Formula	Symmetry	measured	Theory	Magnetization M [μ_B/atom]
sodium chromium telluride (NaCrTe2)	R-3m, rhombohedral	NaCrTe2 (P-3m1): saturation moment per atom = 0.65 μB (single crystal, in a saturating field, 2 K, SQUID magnetometry)	DFT (PBE)	0.75